Computed values

GePb8C3 (P3m1), -1% biaxial strain in the (0001) plane by r2SCAN+rVV10 -> unit cell dimension a 3.585 Å, lattice constant c 27.62 Å, density 9.540 g/cc, average nearest-neighbor distance 2.437 Å, shortest C–neighbor distance in the first coordination shell 1.850 Å, maximum first-shell bond length around carbon 2.289 Å
NBT (R3), biaxial ε∥ = -2.4%, (0001) plane by r2SCAN meta-GGA -> unit cell dimension a 5.334 Å, lattice constant c 13.86 Å, density 6.183 g/cc, average nearest-neighbor distance 1.957 Å, shortest Bi–neighbor distance in the first coordination shell 2.327 Å, maximum first-shell bond length around bismuth 2.390 Å; vs observed: unstrained Na0.5Bi0.5TiO3 (alloy, rhombohedral perovskite, R3c): density = 6.01 g/cm³ (ceramic, X-ray density, powder XRD Rietveld)
TaWIrNi5 (Amm2) by r2SCAN meta-GGA -> unit cell dimension a 4.262 Å, unit-cell parameter b 5.184 Å, lattice constant c 8.950 Å, density 14.28 g/cc, average nearest-neighbor distance 2.525 Å
Zn₄Ni₂Pd₂La₃ (Immm) by GGA-PBE -> unit cell dimension a 4.271 Å, unit-cell parameter b 7.288 Å, lattice constant c 14.12 Å
Cu₃Ag₇ (C2/m) by r2SCAN meta-GGA -> unit cell dimension a 9.587 Å, unit-cell parameter b 2.883 Å, lattice constant c 11.36 Å, density 10.10 g/cc, average nearest-neighbor distance 2.681 Å, β (conventional cell) 97.56 deg
AuCu3-type Al₃Pu by GGA-PBEsol -> unit cell dimension a 4.208 Å, density 7.245 g/cc, average nearest-neighbor distance 2.975 Å, shortest Al–neighbor distance in the first coordination shell 2.975 Å, maximum first-shell bond length around aluminum 2.975 Å; vs observed: a = 4.262 Å (Cu3Au type), density = 6.862 g/cm³ (cubic, form stable above 1483 K, X-ray density)
NiCoFe₅ (R3m), biaxial ε∥ = +3%, (101̄0) plane by GGA-PBEsol (remark: doubtful) -> unit cell dimension a 2.418 Å, lattice constant c 43.16 Å
scheelite-type BaWO4 (I41/a), -2.4% uniaxial strain along [001] by HSE06 hybrid DFT -> unit cell dimension a 5.699 Å, lattice constant c 12.41 Å, density 6.347 g/cc, average nearest-neighbor distance 1.939 Å, shortest O–neighbor distance in the first coordination shell 1.783 Å, maximum first-shell bond length around oxygen 1.783 Å; vs observed: unstrained BaWO4 (tetragonal, I41/a): a = 5.65, c = 12.725 Å, density = 6.4 g/cm³
Mo₃WS₄Te₄ (P6̄m2) by r2SCAN+D3(BJ) -> unit cell dimension a 3.334 Å, lattice constant c 26.56 Å, density 7.211 g/cc, average nearest-neighbor distance 2.566 Å, shortest Mo–neighbor distance in the first coordination shell 2.442 Å, maximum first-shell bond length around molybdenum 2.689 Å
C2H8N4O3 (P21/c) by r2SCAN+D3(BJ) -> unit cell dimension a 8.950 Å, unit-cell parameter b 4.804 Å, lattice constant c 13.19 Å, density 1.595 g/cc, average nearest-neighbor distance 1.075 Å, β (conventional cell) 92.53 deg
InScSi₂O₇ (Imma) by r2SCAN meta-GGA -> unit cell dimension a 6.584 Å, unit-cell parameter b 6.690 Å, lattice constant c 9.358 Å, density 5.284 g/cc, average nearest-neighbor distance 1.852 Å, shortest Si–neighbor distance in the first coordination shell 1.780 Å
Sc6Bi2SbTe3 (C2/m), -3% biaxial strain in the (001) plane by r2SCAN meta-GGA -> unit cell dimension a 7.062 Å, unit-cell parameter b 12.20 Å, lattice constant c 7.436 Å, density 6.516 g/cc, average nearest-neighbor distance 2.903 Å, shortest Bi–neighbor distance in the first coordination shell 2.935 Å
zirconium(IV) molybdate (P3̄m1), uniaxial [11̄00] strain of +2% by HSE06+D3 -> unit cell dimension a 5.945 Å, lattice constant c 5.964 Å, density 3.791 g/cc, average nearest-neighbor distance 1.772 Å, shortest Zr–neighbor distance in the first coordination shell 2.075 Å, maximum first-shell bond length around zirconium 2.086 Å; vs observed: unstrained ZrMo2O8 (monoclinic, C2/c): density = 4.771 g/cm³ (powder, X-ray density, X-ray diffraction)
Cu₂La₂O₅ (Pbam), biaxial ε∥ = -1.6%, (100) plane by r2SCAN meta-GGA -> unit cell dimension a 5.550 Å, unit-cell parameter b 10.34 Å, lattice constant c 3.832 Å, density 7.325 g/cc, average nearest-neighbor distance 2.038 Å, shortest Cu–neighbor distance in the first coordination shell 1.909 Å; vs observed: Cu2La2O5 (Pbam): a = 5.546, b = 10.472, c = 3.88 Å (296 K, diffraction, on the paper's own axes)
copper(II) hexafluorozirconate (P1̄) by GGA-PBEsol -> unit cell dimension a 5.478 Å, unit-cell parameter b 5.480 Å, lattice constant c 5.600 Å, density 3.703 g/cc, average nearest-neighbor distance 2.002 Å
C₁₂H₁₆CdN₂O₈ (C2/m), 6 GPa by r2SCAN+D3(BJ) -> unit cell dimension a 13.29 Å, unit-cell parameter b 6.077 Å, lattice constant c 8.391 Å, density 2.329 g/cc, average nearest-neighbor distance 1.134 Å, shortest C–neighbor distance in the first coordination shell 1.075 Å
BaCuSeF (P4/nmm) by GGA-PBEsol -> unit cell dimension a 4.168 Å, lattice constant c 9.040 Å, density 6.319 g/cc, average nearest-neighbor distance 2.552 Å; vs observed: a = 4.239, c = 9.122 Å
LaRhSi2 (Cmcm), -1% uniaxial strain along [010] by r2SCAN meta-GGA -> unit cell dimension a 4.345 Å, unit-cell parameter b 16.79 Å, lattice constant c 4.222 Å, density 6.426 g/cc, average nearest-neighbor distance 2.591 Å, shortest Si–neighbor distance in the first coordination shell 2.371 Å
Ti3VB4 (Cm), +1.5% uniaxial strain along [100] by r2SCAN meta-GGA -> unit cell dimension a 6.528 Å, unit-cell parameter b 6.028 Å, lattice constant c 4.482 Å, density 4.807 g/cc, average nearest-neighbor distance 2.063 Å, shortest V–neighbor distance in the first coordination shell 2.319 Å
molybdenum(VI) fluoride (Pnma) by r2SCAN+D3(BJ) (remark: doubtful: the pseudopotential, basis or grid may have caused an error) -> unit cell dimension a 9.189 Å, unit-cell parameter b 8.406 Å, lattice constant c 4.873 Å, density 3.704 g/cc; vs observed: a = 9.559, b = 8.668, c = 5.015 Å (diffraction, on the paper's own axes), density = 3.519 g/cm³ (orthorhombic, 77.16 K)
ordered Al₀.₂₅In₀.₇₅Se (P1) by HSE06+D3 -> unit cell dimension a 3.943 Å, unit-cell parameter b 6.850 Å, lattice constant c 8.835 Å, density 4.953 g/cc, average nearest-neighbor distance 2.552 Å
NbHfSrNaO₆ (F4̄3m) by r2SCAN meta-GGA -> unit cell dimension a 8.063 Å, density 6.058 g/cc, average nearest-neighbor distance 2.160 Å, shortest Sr–neighbor distance in the first coordination shell 2.851 Å, maximum first-shell bond length around strontium 2.851 Å
Ga7AlSe5S3 (P3m1), at 2 GPa by HSE06+D3 -> unit cell dimension a 3.652 Å, lattice constant c 31.01 Å, density 4.664 g/cc, average nearest-neighbor distance 2.391 Å, shortest S–neighbor distance in the first coordination shell 2.341 Å, maximum first-shell bond length around sulfur 2.347 Å
RuTa₁₅ (Pm3̄m) by r2SCAN meta-GGA -> unit cell dimension a 6.575 Å, density 16.45 g/cc, average nearest-neighbor distance 2.824 Å, shortest Ru–neighbor distance in the first coordination shell 2.801 Å, maximum first-shell bond length around ruthenium 2.801 Å
MoSSe (P3m1) by r2SCAN+D3(BJ) -> unit cell dimension a 3.236 Å, lattice constant c 18.95 Å, density 5.999 g/cc, average nearest-neighbor distance 2.458 Å
MoCdN₂ (P6₃mc), uniaxial [0001] strain of -1% by r2SCAN meta-GGA -> unit cell dimension a 2.972 Å, lattice constant c 12.47 Å, density 8.226 g/cc, average nearest-neighbor distance 2.104 Å, shortest Mo–neighbor distance in the first coordination shell 2.078 Å, maximum first-shell bond length around molybdenum 2.128 Å
CdKCO₃F (P6̄m2) by r2SCAN meta-GGA -> unit cell dimension a 5.052 Å, lattice constant c 4.435 Å, density 3.904 g/cc, average nearest-neighbor distance 1.763 Å; vs observed: a = 5.129, c = 4.428 Å (hexagonal KCaCO3F-type, 300 K, powder XRD)
GaIn3AlN5 (R3m) by HSE06 hybrid DFT -> unit cell dimension a 3.365 Å, lattice constant c 41.59 Å, density 6.243 g/cc, average nearest-neighbor distance 2.016 Å, shortest Ga–neighbor distance in the first coordination shell 1.921 Å, maximum first-shell bond length around gallium 2.036 Å
Cu₇Zn (Fm3̄m) by GGA-PBEsol -> unit cell dimension a 7.198 Å, density 9.086 g/cc, average nearest-neighbor distance 2.545 Å
lanthanum orthoferrite (R3̄c), moments aligned in the same direction by GGA-PBEsol -> unit cell dimension a 5.427 Å, lattice constant c 13.09 Å, density 7.244 g/cc, average nearest-neighbor distance 2.033 Å; vs observed: LaFeO3 (orthorhombic, Pnma): density = 6.63 g/cm³
alpha-tetrafluoromethane, 6 GPa by HSE06+D3 -> unit cell dimension a 7.843 Å, unit-cell parameter b 3.848 Å, lattice constant c 7.485 Å, density 2.941 g/cc, average nearest-neighbor distance 1.321 Å, shortest C–neighbor distance in the first coordination shell 1.320 Å; vs observed: CF4 (C2/c): a = 8.435, b = 4.32, c = 8.48 Å (diffraction, on the paper's own axes)
VMo8 (I4/mmm), +2.4% biaxial strain in the (001) plane by r2SCAN meta-GGA -> unit cell dimension a 9.618 Å, lattice constant c 3.086 Å, density 9.522 g/cc, average nearest-neighbor distance 2.731 Å, shortest V–neighbor distance in the first coordination shell 2.729 Å, maximum first-shell bond length around vanadium 2.729 Å